Calculated properties

## WC-type ZrS (space group P-6m2)
DFT-r2SCAN results
average volume per atom: 17.9 Å3/atom
measured: ZrS (P4/nmm): volume = 19.88 Å³/atom (diffraction)

## CaF2-type NiSi2
r²SCAN+rVV10 results
average volume per atom: 12.9 Å3/atom
measured: volume = 13.17 Å³/atom (diffraction)

## ordered Mg0.5Zn0.5O (space group I41/amd, #141)
DFT-r2SCAN results
average volume per atom: 9.5 Å3/atom

## Ir4Sn4Sr3 (space group I-43m, #217)
r²SCAN+rVV10 results
average volume per atom: 24.0 Å3/atom